First-principles data

Q: What does r2SCAN give for wurtzite CdS (P63mc)?
A: The κl,avg (300 K) is 15.01 W m⁻¹ K⁻¹, the lattice thermal conductivity κ⊥ (normal to c) at 300 K is 14.95 W m⁻¹ K⁻¹, the lattice contribution to the c-axis thermal conductivity at 300 K is 15.13 W m⁻¹ K⁻¹ and the mean κ_lat of the monoisotopic crystal at T = 300 K is 15.80 W m⁻¹ K⁻¹.
Experiment gives it a thermal conductivity of 20 W/(m K) (283 K, handbook value), a thermal conductivity of 14 W/(m K) (greenockite, in the basal plane) and a thermal conductivity of 16 W/(m K) (greenockite, along c).

Task: estimate the PBEsol result for stannite Cu2ZnGeSe4 (I-42m) (remark: doubtful).
Answer: κl,avg (300 K) 7.690 W m⁻¹ K⁻¹, lattice thermal conductivity κ⊥ (normal to c) at 300 K 7.891 W m⁻¹ K⁻¹, lattice contribution to the c-axis thermal conductivity at 300 K 7.289 W m⁻¹ K⁻¹ and mean κ_lat of the monoisotopic crystal at T = 300 K 7.819 W m⁻¹ K⁻¹
Experiment gives Cu2ZnGeSe4 (phase not stated) a thermal conductivity of 3.21 W/(m K) (300 K).

Task: estimate the PET-OMat-S (machine-learned potential) result for Ga2AlSb3 (I-4m2) (+3.6% [100] uniaxial strain).
Answer: κl,avg (300 K) 22.14 W m⁻¹ K⁻¹, lattice thermal conductivity κ⊥ (normal to c) at 300 K 23.80 W m⁻¹ K⁻¹ and mean κ_lat of the monoisotopic crystal at T = 300 K 22.44 W m⁻¹ K⁻¹

Task: estimate the r2SCAN result for MgHgZnSe3 (Cm) (remark: doubtful).
Answer: κl,avg (300 K) 1.988 W m⁻¹ K⁻¹ and mean κ_lat of the monoisotopic crystal at T = 300 K 2.015 W m⁻¹ K⁻¹

Q: What does PET-MAD-S 1.6+D3(BJ) (machine-learned potential) give for ordered GaP0.875As0.125 (F-43m)?
A: The κl,avg (300 K) is 48.02 W m⁻¹ K⁻¹ and the mean κ_lat of the monoisotopic crystal at T = 300 K is 50.16 W m⁻¹ K⁻¹.

Task: estimate the r2SCAN result for Zn5CdSe6 (P31m).
Answer: κl,avg (300 K) 8.677 W m⁻¹ K⁻¹, lattice thermal conductivity κ⊥ (normal to c) at 300 K 8.471 W m⁻¹ K⁻¹, lattice contribution to the c-axis thermal conductivity at 300 K 9.090 W m⁻¹ K⁻¹ and mean κ_lat of the monoisotopic crystal at T = 300 K 8.938 W m⁻¹ K⁻¹
When Zn5CdSe6 (alloy, F-43m) is measured, the thermal conductivity is 3.946 W/(m K) (295 K, photopyroelectric diffusivity and effusivity).

Q: What does r2SCAN give for Mg3Zn2O5 (Immm) (at 4 GPa)?
A: The κl,avg (300 K) is 16.54 W m⁻¹ K⁻¹ and the mean κ_lat of the monoisotopic crystal at T = 300 K is 16.93 W m⁻¹ K⁻¹.

Q: What does rVV10 give for 1T-hafnium disulphide (P-3m1) (remark: doubtful: two programs disagree under rVV10)?
A: The κl,avg (300 K) is 9.683 W m⁻¹ K⁻¹, the lattice thermal conductivity κ⊥ (normal to c) at 300 K is 13.11 W m⁻¹ K⁻¹, the lattice contribution to the c-axis thermal conductivity at 300 K is 2.840 W m⁻¹ K⁻¹ and the mean κ_lat of the monoisotopic crystal at T = 300 K is 9.735 W m⁻¹ K⁻¹.

Q: What does r2SCAN give for ordered Cd0.75Zn0.25S (P-43m) (at 6 GPa)?
A: The κl,avg (300 K) is 4.541 W m⁻¹ K⁻¹ and the mean κ_lat of the monoisotopic crystal at T = 300 K is 4.664 W m⁻¹ K⁻¹.

Task: estimate the PET-OMAD-S (machine-learned potential) result for zinc-blende boron monophosphide (-2.4% [001] uniaxial strain).
Answer: κl,avg (300 K) 476.6 W m⁻¹ K⁻¹, lattice thermal conductivity κ⊥ (normal to c) at 300 K 489.5 W m⁻¹ K⁻¹, lattice contribution to the c-axis thermal conductivity at 300 K 450.9 W m⁻¹ K⁻¹ and mean κ_lat of the monoisotopic crystal at T = 300 K 530.6 W m⁻¹ K⁻¹
Experimentally, unstrained BP (F-43m) has a thermal conductivity of 540 W/(m K) and a thermal conductivity of 490 W/(m K) (295 K, time-domain thermoreflectance). Experimentally, unstrained BP (cubic, F-43m) has a thermal conductivity of 500 W/(m K) (298 K).

Task: estimate the PET-MAD-S 1.6 (machine-learned potential) result for AlSb (aluminium antimonide) (P4_2/mnm).
Answer: κl,avg (300 K) 18.48 W m⁻¹ K⁻¹, lattice thermal conductivity κ⊥ (normal to c) at 300 K 15.75 W m⁻¹ K⁻¹, lattice contribution to the c-axis thermal conductivity at 300 K 23.94 W m⁻¹ K⁻¹ and mean κ_lat of the monoisotopic crystal at T = 300 K 18.84 W m⁻¹ K⁻¹
As measured, AlSb (F-43m) has a thermal conductivity of 0.57 W/(cm K), or 57 W/(m K) (300 K, lattice part), a thermal conductivity of 57 W/(m K) (300 K, handbook value) and a thermal conductivity of 0.56 W/(cm K).

Task: estimate the r2SCAN result for Be3N2 (P63/mmc) (remark: doubtful: two programs disagree under PBEsol).
Answer: κl,avg (300 K) 24.65 W m⁻¹ K⁻¹, lattice thermal conductivity κ⊥ (normal to c) at 300 K 23.64 W m⁻¹ K⁻¹ and mean κ_lat of the monoisotopic crystal at T = 300 K 24.66 W m⁻¹ K⁻¹

Q: What does r2SCAN give for LiIn2SbS2 (I-4m2)?
A: The κl,avg (300 K) is 9.036 W m⁻¹ K⁻¹, the lattice thermal conductivity κ⊥ (normal to c) at 300 K is 11.44 W m⁻¹ K⁻¹, the lattice contribution to the c-axis thermal conductivity at 300 K is 4.226 W m⁻¹ K⁻¹ and the mean κ_lat of the monoisotopic crystal at T = 300 K is 9.075 W m⁻¹ K⁻¹.

Q: What does PET-OMAD-S (machine-learned potential) give for ordered Ga0.5Al0.5As0.5Sb0.5 (P3m1) (at 4 GPa)?
A: The κl,avg (300 K) is 18.34 W m⁻¹ K⁻¹, the lattice thermal conductivity κ⊥ (normal to c) at 300 K is 19.58 W m⁻¹ K⁻¹, the lattice contribution to the c-axis thermal conductivity at 300 K is 15.85 W m⁻¹ K⁻¹ and the mean κ_lat of the monoisotopic crystal at T = 300 K is 18.59 W m⁻¹ K⁻¹.

Q: What does PET-OMAD-S (machine-learned potential) give for CdCN2 (cadmium carbodiimide) (R-3m)?
A: The κl,avg (300 K) is 4.763 W m⁻¹ K⁻¹, the lattice thermal conductivity κ⊥ (normal to c) at 300 K is 4.482 W m⁻¹ K⁻¹, the lattice contribution to the c-axis thermal conductivity at 300 K is 5.327 W m⁻¹ K⁻¹ and the mean κ_lat of the monoisotopic crystal at T = 300 K is 4.795 W m⁻¹ K⁻¹.

Task: estimate the PET-MAD-S 1.6+D3(BJ) (machine-learned potential) result for ordered ZnS0.5Se0.5 (P3m1) (at 1 GPa).
Answer: κl,avg (300 K) 19.68 W m⁻¹ K⁻¹, lattice thermal conductivity κ⊥ (normal to c) at 300 K 20.96 W m⁻¹ K⁻¹, lattice contribution to the c-axis thermal conductivity at 300 K 17.14 W m⁻¹ K⁻¹ and mean κ_lat of the monoisotopic crystal at T = 300 K 20.67 W m⁻¹ K⁻¹